| Compound | Space group | Case | observed | Functional | Remark | Result |
|---|---|---|---|---|---|---|
| lead zirconium titanium oxide Pb$_{3}$ZrTi$_{2}$O$_{9}$ | P4mm, tetragonal | - | - | SevenNet-0 (machine-learned potential) | doubtful: it relaxed to a cell whose proportions differ from the given one's by over 8% | cell volume per atom 14.2 Å³ per atom |
| titanium cobalt silicide Ti$_{2}$CoSi | F$\bar{4}$3m, cubic | under biaxial strain of +2% in the (001) plane | - | DFT (r2SCAN) | - | net spin moment 0.75 Bohr magnetons per atom |
| zirconium titanium oxide ZrTiO$_{4}$ | P2$_{1}$, monoclinic | uniaxial [010] strain of +3%, laterally clamped | - | DFT-LDA | doubtful | conduction-band effective mass 1.72 m0 |
| VNbAs$_{2}$Cl$_{2}$ | P2/m, monoclinic | under biaxial strain of +3% in the (010) plane | - | DFT (PBEsol) | doubtful: the average over energy may be far from the value at the Fermi level itself, and can even change the other way | electronic density of states near the Fermi level (within about 0.4 eV) 0.448 states/eV per atom |
| GeSiO$_{4}$ | P2$_{1}$, monoclinic | under biaxial strain of -1.5% in the (001) plane | - | DFT (PBEsol) | - | E(ε) − E(0) 0.985 meV per atom; half-trace of the in-plane stress tensor (compression negative) -0.735 GPa |
| calcium titanium tantalum oxide Ca$_{2}$TiTaO$_{6}$ | P4/mmm, tetragonal | - | - | DFT (PBEsol) | - | ΔE$_{f}$ -3.09 eV atom⁻¹ |
| Ge$_{3}$Si$_{3}$N$_{8}$ | Cc, monoclinic | - | - | DFT (r2SCAN) | doubtful | harmonic average of the effective mass of holes over crystal directions 1.368 m0 |
| ScPb2NbO6 | Amm2 | -1% biaxial strain in the (100) plane | unstrained ScPb2NbO6 (alloy, Pm-3m): band gap 3.2 eV (optical absorption edge) | DFT (PBE) | - | theoretical direct band gap 2.852 eV |
| palladium chloride PdCl$_{2}$ | C2/m, monoclinic | - | - | DFT-LDA | - | theoretical direct band gap 0.922 eV |
| PtSb4 | Ccce | - | - | DFT-LDA | - | theoretical band gap 0.00 eV |
| Sr$_{6}$N$_{2}$BiP | Fm$\bar{3}$m, cubic | - | - | HSE06@PBE | - | theoretical direct band gap 1.381 eV |
| indium gallium aluminum nitride InGa$_{2}$Al$_{2}$N$_{5}$ | Cm, monoclinic | - | - | DFT (r2SCAN) | - | theoretical band gap 2.11 eV |